Calculated properties

When 2H-SnS2 (space group #164) (+1.6% biaxial strain in (0001), no Poisson relaxation) is calculated with PBE+D3(BJ) (remark: without LO-TO splitting), the highest optical phonon frequency at Γ is 322 cm^-1. When unstrained SnS2 (P-3m1) is measured, the highest zone-centre phonon is 339 cm⁻¹ (single crystal, room-temperature far-infrared reflectivity).

When AuAgSb3 (space group C2) is calculated with MACE-MPA-0 (machine-learned potential) (remark: without LO-TO splitting), the highest optical phonon frequency at Γ is 130 cm^-1.

We ran Tersoff (force field) on SiGe (space group Ama2) (+4.5% shear strain between [001] and [010]) (remark: without LO-TO splitting) and found that its highest optical phonon frequency at Γ is 505 cm^-1. When Si0.5Ge0.5 (diamond-type random alloy, Fd-3m) is measured, the highest zone-centre phonon is 490 cm⁻¹ (film, 300 K, Raman scattering).

When cubic perovskite BaTiO3 (-3% (001) biaxial strain) is calculated with MACE-MPA-0 (machine-learned potential) (remark: without LO-TO splitting), the highest optical phonon frequency at Γ is 484 cm^-1. Experimentally, unstrained BaTiO3 (tetragonal perovskite, P4mm) has a highest zone-centre phonon of 520 cm⁻¹ (powder, 300 K, Raman spectroscopy).

When Ni2InSb (space group #71) (at p = 4 GPa) is calculated with PET-OMat-S (machine-learned potential) (remark: without LO-TO splitting), the highest optical phonon frequency at Γ is 156 cm^-1.

We ran LDA on SnMoS4 (space group P-6m2) (+0.75% biaxial strain in the (0001) plane) (remark: without LO-TO splitting) and found that its highest optical phonon frequency at Γ is 423 cm^-1.

We ran PBEsol on MgZnTe2 (space group R3m) (remark: without LO-TO splitting) and found that its highest optical phonon frequency at Γ is 286 cm^-1.

We ran PET-OMAD-S (machine-learned potential) on Ge5Sn7 (space group #25) (remark: without LO-TO splitting) and found that its highest optical phonon frequency at Γ is 228 cm^-1.

When LaScO3 (space group #156) is calculated with SevenNet-0 (machine-learned potential) (remark: without LO-TO splitting), the highest optical phonon frequency at Γ is 589 cm^-1.

When SnGe (space group #119) is calculated with MACE-MPA-0 (machine-learned potential) (remark: without LO-TO splitting), the highest optical phonon frequency at Γ is 216 cm^-1.

We ran SevenNet-0 (machine-learned potential) on Pb3ZrNb2O9 (space group #65) (remark: without LO-TO splitting) and found that its highest optical phonon frequency at Γ is 609 cm^-1.

We ran PET-OMat-S (machine-learned potential) on ZrTaSi4 (space group #22) (remark: without LO-TO splitting) and found that its highest optical phonon frequency at Γ is 398 cm^-1.

When PtCo2Ni (space group #156) is calculated with PET-OMat-S (machine-learned potential) (remark: without LO-TO splitting), the highest optical phonon frequency at Γ is 292 cm^-1.

We ran PBE+D3(BJ) on WMoSe4 (space group #187) (+1.6% biaxial strain in (0001), no Poisson relaxation) (remark: without LO-TO splitting) and found that its highest optical phonon frequency at Γ is 344 cm^-1.

When PbSn (space group #166) is calculated with r2SCAN (remark: without LO-TO splitting), the highest optical phonon frequency at Γ is 72 cm^-1.

When SnGeO4 (space group #119) (uniaxial ε_[001] = +2.4%, ε⊥ = 0) is calculated with PBE (remark: without LO-TO splitting), the highest optical phonon frequency at Γ is 738 cm^-1.

When C15 HfZn2 (space group Fd-3m) is calculated with PBEsol (remark: without LO-TO splitting), the highest optical phonon frequency at Γ is 287 cm^-1.

When LiBiO2 (space group #99) (+3% (100) biaxial strain) is calculated with PBE+D3(BJ) (remark: without LO-TO splitting), the highest optical phonon frequency at Γ is 527 cm^-1.

When InCu3O2 (space group R-3m) (+3.6% biaxial strain in the (0001) plane, other dimensions held) is calculated with CHGNet 0.3.0 (machine-learned potential) (remark: without LO-TO splitting), the highest optical phonon frequency at Γ is 497 cm^-1.

When Li2Cu2SnS4 (space group #121) is calculated with PET-OMat-S (machine-learned potential) (remark: without LO-TO splitting), the highest optical phonon frequency at Γ is 413 cm^-1.

We ran MACE-MPA-0 (machine-learned potential) on CoPtNi2 (space group Pmmm) (remark: without LO-TO splitting) and found that its highest optical phonon frequency at Γ is 233 cm^-1.

When ScAl2B5P8 (space group #8) is calculated with PET-OMAD-S (machine-learned potential) (remark: without LO-TO splitting), the highest optical phonon frequency at Γ is 683 cm^-1.

We ran r2SCAN on rock-salt HfC (space group Fm-3m) (remark: without LO-TO splitting) and found that its highest optical phonon frequency at Γ is 421 cm^-1.

We ran SevenNet-l3i5 (machine-learned potential) on Cu2ZnSiO4 (space group #164) (remark: without LO-TO splitting) and found that its highest optical phonon frequency at Γ is 743 cm^-1.